1. Bi<sub>5</sub>SbTe<sub>9</sub> (space group Cm), sheet, 2 layers thick: DFT-LDA calculated band gap 0.48 eV
2. yttrium oxide iodide (space group P4/nmm): PBE+D3(BJ) calculated band gap 3.42 eV
3. cubic perovskite potassium zinc trifluoride: PW91 calculated band gap 3.73 eV
4. Sn<sub>2</sub>RhVTe<sub>6</sub>, sheet: optB88-vdW calculated band gap 0.00 eV
5. NaCl-type stannous selenide: HSE06 hybrid DFT (remark: doubtful: the step to a band edge, which was taken from another method's bands, may not hold here) calculated band gap 0.00 eV; vs measured: SnSe (orthorhombic GeSe-type, Pnma): band gap = 0.92 eV
6. magnesium thioaluminate (space group R-3m), sheet, 2 layers thick: PBE+D3(BJ) calculated band gap 2.09 eV; vs measured: MgAl2S4 (Pnma): optical gap = 4.33 eV (at 13 K, by optical absorption, on a single crystal)
7. TaAsP, (100) film, ≈12-Å-thick layer, indices in the ordered crystal's lattice basis: DFT (PBEsol) calculated band gap 0.00 eV
8. CsRbZrF6 (space group P3m1): GW (G0W0 from PBE) calculated band gap 10.90 eV
9. Y<sub>4</sub>AsPS<sub>3</sub> (space group P-6m2): DFT (PBEsol) calculated band gap 0.00 eV
10. ordered Hf<sub>0.5</sub>Zr<sub>0.5</sub>O<sub>2</sub> (010) (space group Pmmn), thickness t = 7.1 Å: PBE0@PBE calculated band gap 6.14 eV
11. Sb2SSeTe (space group Pm), 2D sheet, 1-layer: HSE06@PBE calculated band gap 1.18 eV
12. ordered SnS<sub>0.5</sub>Te<sub>0.25</sub>Se<sub>0.25</sub>, sheet: HSE06 hybrid DFT calculated band gap 1.04 eV